Calculated properties

| crystal | space group | expt. | functional | bulk modulus [GPa] |
|---|---|---|---|---|
| Y2BO3N | P3m1 | - | r²SCAN | 125 |
| Co7 Fe3 Ga2 Mn2 | R-3m | - | r²SCAN | 194 |
| Co1 In1 O3 | Cmcm | - | r²SCAN | 178 |
| Ge1 Mn2 O6 W1 | P1 | - | r2SCAN+U | 166 |
| Hg2 Po1 Te1 | Pbam | - | r2SCAN+rVV10 | 28 |
| Cr1 Pt1 Te2 | C2/m | - | r²SCAN | 62 |
| F1 O2 P1 | P2$_1$ | - | r2SCAN+rVV10 | 25 |
| double perovskite NaLaMgWO$_6$ | P2$_1$ | - | r²SCAN | 136 |
| PtGa2 | Pnma | - | r²SCAN | 136 |
| Al1 F7 Se1 | P1 | - | r²SCAN | 16 |
| K2SnTe3 | Cmce | - | r²SCAN | 16 |
| Ba4Bi2Te | I-42d | - | r²SCAN | 27 |
| B2O3 | Cc | B2O3 (Cmc21): bulk modulus = 169.9 GPa (XRD equation of state) | r²SCAN | 195 |
| As2 Ba2 Be2 Mn2 Te5 Zn2 | I-4m2 | - | r2SCAN+rVV10 | 51 |
| C3 Cr3 Nb1 | R3m | - | r²SCAN | 178 |
| elpasolite-type Rb$_2$NaAlF$_6$ | - | - | r²SCAN | 50 |
| PO | P-1 | - | r2SCAN+rVV10 | 31 |
| Cu1 O3 Si1 | Pmma | - | r2SCAN+U+rVV10 | 64 |
| CdZnSnBiSbTe | P3m1 | - | r2SCAN+rVV10 | 43 |
| Be1 Ge1 Li2 O4 | I-4 | - | r²SCAN | 110 |
| ordered Ta$_{0.5}$Nb$_{0.5}$Os$_3$Ir | C2 | - | r²SCAN | 358 |
| Ge4 Mn4 Th1 Y1 | P4/mmm | - | r²SCAN | 92 |
| Fe5Ir7 | Cmmm | - | r²SCAN | 263 |
| Ca1 Cu1 F4 | I4/mcm | - | r2SCAN+U | 88 |